With DFT-PBEsol, we obtain for a (110)-oriented zinc-blende gallium mononitride surface (9.5 Å film) a calculated smallest valence-to-conduction band gap at the same k-point of 1.657 eV. When bulk GaN (zincblende, F-43m) is measured, the band gap is 3.3 eV (0 K).
Calculations on PtNiAl3 (P3m1) with DFT-PBE yield a bulk modulus B of 140 GPa.
Calculations on a (10-10)-oriented hexagonal close-packed strontium surface (7.2 Å film) with DFT-PBEsol (remark: doubtful) yield an electronic density of states near the Fermi level (within about 0.2 eV) of 1.528 states/eV per atom.
With DFT-PBE, we obtain for LaY2BiSe4 (P4/mmm) a V/N of 26.9 Å3/atom.
Calculations on P substituting for B in AlB2-type TaB2 (P6/mmm) (under +0.75% of biaxial strain in the (0001) plane, 6.25% P) with DFT (LDA) yield an electronic density of states near the Fermi level (within about 0.4 eV) of 0.365 states/eV per atom.
Calculations on Ge on the Al site (6-fold site) in andalusite (Al2SiO5) (1 in 8) with SevenNet-0 (machine-learned potential) yield a ΔE_sub of 5.44 eV.
Calculations on LiScBiNbO6 (Pm) with DFT-PBEsol yield a V/N of 13.3 Å3/atom.
With WC, we obtain for a (010)-oriented surface of cerussite (lead(II) carbonate) (Pnma) (7.7 Å film) a calculated smallest valence-to-conduction band gap at the same k-point of 3.330 eV. In the lab, bulk PbCO3 (Pnma) shows a band gap of 4.4 eV.
With DFT-PBE, we obtain for galena (lead sulphide) a longitudinal wave speed c_L in a polycrystal of 3.542 km s⁻¹, an aggregate shear-wave velocity V_S of 2.011 km s⁻¹ and a θ_D from elastic constants of 221.4 K. When it is measured, the longitudinal speed of sound is 3450 m/s (300 K, ultrasonic pulse-echo), the transverse speed of sound is 2.049 km/s (295 K, Voigt-Reuss-Hill average of measured elastic constants) and the Debye temperature is 227 K (200 K, calorimetric).
With DFT-PBE, we obtain for ordered W0.75Mo0.25Si2 (P2/m) a cell length a of 4.552 Å, a b of 4.566 Å and a c-axis lattice parameter of 7.902 Å.
With DFT-PBEsol, we obtain for the (100) surface of SiGe (Iba2) (10.2 Å film, hydrogen-capped) a valence band maximum below the vacuum level of 4.09 eV.
With MACE-MPA-0 (machine-learned potential), we obtain for a 2D sheet of HfS2 (hafnium(IV) sulfide) (P6_3/mmc) (1 layer) (remark: doubtful: it includes the strain energy of another functional's geometry) a formation enthalpy of -1.35 eV per atom.
With DFT-PBEsol, we obtain for B2 NiAl (Pm-3m) an electronic density of states near the Fermi level (within about 0.2 eV) of 0.410 states/eV per atom and a ⟨v_F⟩ of 7.079 10⁵ m/s.
With revPBE, we obtain for Cl on the N site (site 3 of 4) in Ta2ZrN3 (P-6m2) (16.7% Cl) an electronic density of states near the Fermi level (within about 0.4 eV) of 0.566 states/eV per atom.
Calculations on Ga on the In site in zinc-blende indium monoantimonide (1 in 16) with PBE+D3(BJ) (remark: doubtful: it includes the strain energy of another functional's geometry) yield a ΔE_sub of -0.07 eV.
With DFT-PBE, we obtain for a neutral C monovacancy (site 2 of 3) in SiC7 (P-42m) (under -1% of biaxial strain in the (001) plane, 32-atom cell) an avg. 1NN radial relaxation around the defect (+ outward, − inward) of 0.037 Å and a largest atomic shift in the host crystal of 0.248 Å.
With SevenNet-l3i5 (machine-learned potential), we obtain for a (110)-oriented Heusler ZrCu2Al surface (Fm-3m) (4.4 Å film) a surface energy per unit area of 1.52 J m-2.
Calculations on a (10-10)-oriented LiBaBi surface (P-62m) (21.8 Å film) with DFT-PBEsol yield an electron affinity (EA) of 2.22 eV.
With DFT (LDA), we obtain for a (111)-oriented L12 lanthanum tristannide surface (Pm-3m) (13.7 Å film) (remark: doubtful) an electronic density of states near the Fermi level (within about 0.2 eV) of 0.555 states/eV per atom.
Calculations on the (010) surface of TiO2 (Pnma) (7.5 Å film) with DFT-HSE06 yield an electron affinity (EA) of 3.86 eV. In experiments on TiO2 (rutile, P42/mnm), the electron affinity is 4 eV (single crystal, vacuum-reduced n-type, derived using Au work function 4.9 eV, Au Schottky barrier height).
Calculations on tetragonal TlInSe2 (I4/mcm) with MACE-MPA-0 (machine-learned potential) yield a formation enthalpy of -0.54 eV per atom.
Calculations on a (110)-oriented ordered K0.5Na0.5H surface (P4/mmm) (12.8 Å film) with rSCAN yield an electron affinity (EA) of 0.83 eV.
With r2SCAN+D3(BJ), we obtain for SnPtS2Se2 (P3m1) a cell length a of 3.679 Å and a c-axis lattice parameter of 23.10 Å.
Calculations on a sheet of Ge4TeS3 with SCAN yield an electron affinity (EA) of 3.31 eV.